First-principles data

* MgInVCl6 (space group P312): PBEsol average volume per atom 26 Å^3/atom
* Nb2NiO6 (space group P-421m): HSE06 average volume per atom 11 Å^3/atom; vs measured: Nb2NiO6 (Pbcn): volume = 11.16 Å³/atom (diffraction)